DFT results

Compound	Space group	Theory	Remark	Result	measured
MnSeO3	Cc	r2SCAN+U	-	largest atomic magnetic moment 4.20 μ_B; J_s 0.00 T; energy by which FM order is favored over the best competing order -11 meV per magnetic atom	MnSeO3 (perovskite, Pnma): ordered moment 4.64 μB (for Mn, 2.6 K, neutron powder diffraction)
Fe3CoP2	Pmc21	DFT-PBE	-	largest atomic magnetic moment 1.65 μ_B; J_s 0.70 T; modulus of the electron spin polarization P(E_F) 19 %; energy by which FM order is favored over the best competing order 95 meV per magnetic atom	-
Mn3Fe3Ta2O12	P1	DFT (r2SCAN)	-	largest atomic magnetic moment 4.01 μ_B; J_s 0.05 T; energy by which FM order is favored over the best competing order -147.4 meV per magnetic atom	-
EuGa2H8	I4/m	DFT (r2SCAN)	-	largest atomic magnetic moment 6.73 μ_B; J_s 0.46 T; energy by which FM order is favored over the best competing order 2 meV per magnetic atom	-
Li2MnI4	I-42m	r2SCAN+rVV10	-	largest atomic magnetic moment 4.44 μ_B; J_s 0.00 T; energy by which FM order is favored over the best competing order -1 meV per magnetic atom	-
MnO(OH)·2H2O	P21	r2SCAN+rVV10	-	largest atomic magnetic moment 3.20 μ_B; J_s 0.00 T; energy by which FM order is favored over the best competing order -65 meV per magnetic atom	-
La2CrVO6	P21/c	DFT (r2SCAN)	-	largest atomic magnetic moment 2.30 μ_B; J_s 0.10 T; energy by which FM order is favored over the best competing order -64 meV per magnetic atom	-
CeVGe3	P63/mmc	DFT (r2SCAN)	-	largest atomic magnetic moment 0.82 μ_B; modulus of the electron spin polarization P(E_F) 0.0 %	ordered moment 0.49 μB (single crystal, for Ce, 2.7 K, single-crystal neutron diffraction)
Cs2CrCl4	Cmce	r2SCAN+U+rVV10	the magnetic order is undecided	largest atomic magnetic moment 3.47 μ_B; J_s 0.21 T; energy by which FM order is favored over the best competing order 0.0 meV per magnetic atom	-
Al2VBO6	Pnma	r2SCAN+U	-	largest atomic magnetic moment 1.47 μ_B; J_s 0.00 T; energy by which FM order is favored over the best competing order -3 meV per magnetic atom	-
LiCuCoF6	P42nm	DFT (r2SCAN)	-	largest atomic magnetic moment 2.99 μ_B; J_s 0.00 T; energy by which FM order is favored over the best competing order -19 meV per magnetic atom	-
MnBeSi	Imm2	DFT (r2SCAN)	-	largest atomic magnetic moment 1.68 μ_B; J_s 0.00 T; modulus of the electron spin polarization P(E_F) 0.0 %; energy by which FM order is favored over the best competing order -58 meV per magnetic atom	-